First-principles data

Q: What does rev-vdW-DF2 give for PtS in P4₂/mmc (ε_biax = +3% in the (100) plane, all other strains zero) (remark: without LO-TO splitting)?
A: The ω_max(Γ) is 412 cm-1.

Q: What does PBEsol give for Rb2AuCuO2 in C2/m (on the lattice of Cs2AuCuO2) (remark: without LO-TO splitting)?
A: The ω_max(Γ) is 596 cm-1.

Task: estimate the MACE-MPA-0 (machine-learned potential) result for NbSi₃C₂Ge₂ in P3m1 (remark: without LO-TO splitting).
Answer: ω_max(Γ) 768 cm-1

Task: estimate the PBE result for ZrGe₃O₈ in P2/m (remark: without LO-TO splitting).
Answer: ω_max(Γ) 772 cm-1

Q: What does PBEsol give for GaAl₂ in P-3m1 (remark: without LO-TO splitting)?
A: The ω_max(Γ) is 272 cm-1.

Task: estimate the MACE-MPA-0 (machine-learned potential) result for Ca₂TiSnO₆ in P4/mmm (remark: without LO-TO splitting).
Answer: ω_max(Γ) 792 cm-1

Task: estimate the MACE-MPA-0 (machine-learned potential) result for ScIn₂BN₄ in C2/m (remark: without LO-TO splitting).
Answer: ω_max(Γ) 644 cm-1

Task: estimate the PBE+D3(BJ) result for InTe in P63/mmc (-1.2% biaxial strain in the (0001) plane) (remark: without LO-TO splitting).
Answer: ω_max(Γ) 207 cm-1

Task: estimate the PBE result for SrMgS2 in R-3m (remark: without LO-TO splitting).
Answer: ω_max(Γ) 271 cm-1

In the lab, Te (P3121) shows a highest zone-centre phonon of 144 cm⁻¹ (crystalline tellurium (helical chains), Raman spectroscopy).
Task: estimate the PBE+D3(BJ) result for trigonal Te in P3₁21 (remark: without LO-TO splitting).
Answer: ω_max(Γ) 126 cm-1

Task: estimate the optB88-vdW result for KPbCl₃ in Pm-3m (remark: without LO-TO splitting).
Answer: ω_max(Γ) 176 cm-1

In the lab, CrSi2 (P6222) shows a highest zone-centre phonon of 456 cm⁻¹ (the highest Raman-active mode, at 295 K, by Raman spectroscopy, on a single crystal).
Q: What does PET-MAD-S 1.6 (machine-learned potential) give for CrSi₂ in P6₄22 ([0001] axis strained by +2.4%, remaining dimensions unchanged) (remark: without LO-TO splitting)?
A: The ω_max(Γ) is 444 cm-1.

Task: estimate the PBEsol result for ordered Ge₀.₁₂₅Si₀.₈₇₅ in Pm (uniaxial [001] strain of -2.4%) (remark: without LO-TO splitting).
Answer: ω_max(Γ) 504 cm-1

In experiments on unstrained Ge (4-layer polytype, P63/mmc), the highest zone-centre phonon is 299 cm⁻¹ (powder, Raman).
Q: What does r2SCAN give for hexagonal-diamond Ge in P6₃/mmc ((0001) in-plane biaxial strain of -0.75%) (remark: without LO-TO splitting)?
A: The ω_max(Γ) is 304 cm-1.

Q: What does GFN1-xTB (tight binding) give for AgCuCl₂ in P3m1 (at a pressure of 2 GPa) (remark: without LO-TO splitting)?
A: The ω_max(Γ) is 278 cm-1.

Q: What does r2SCAN give for β-LiAl ((111) in-plane biaxial strain of -2%) (remark: without LO-TO splitting)?
A: The ω_max(Γ) is 391 cm-1.

Task: estimate the SevenNet-0 (machine-learned potential) result for Mg₂ZrGeO₆ in R3 (remark: without LO-TO splitting).
Answer: ω_max(Γ) 649 cm-1

Task: estimate the PBEsol+D3 result for ordered Cd₀.₅Zn₀.₅S in R3m (remark: without LO-TO splitting).
Answer: ω_max(Γ) 344 cm-1

Measurements on unstrained HfSiO4 (I41/amd) find a highest zone-centre phonon of 1022 cm⁻¹ (powder, Raman spectroscopy).
Q: What does PBE give for HfSiO₄ in Cmmm (ε_biax = -3% in the (001) plane, all other strains zero) (remark: without LO-TO splitting)?
A: The ω_max(Γ) is 918 cm-1.

Task: estimate the PBEsol result for Li3SbO4 in I4/mmm (remark: without LO-TO splitting).
Answer: ω_max(Γ) 691 cm-1

Task: estimate the r2SCAN result for AgCd in Pm-3m (remark: without LO-TO splitting).
Answer: ω_max(Γ) 129 cm-1

Task: estimate the PBEsol result for LaOI in P4/nmm (remark: without LO-TO splitting).
Answer: ω_max(Γ) 457 cm-1

Q: What does PBE+D3(BJ) give for CrO₃ in Ama2 (remark: without LO-TO splitting)?
A: The ω_max(Γ) is 1049 cm-1.

Q: What does PBEsol give for rhombohedral Ni₃Se₂ in R32 (ε_biax = -1.5% in the (0001) plane, all other strains zero) (remark: without LO-TO splitting)?
A: The ω_max(Γ) is 305 cm-1.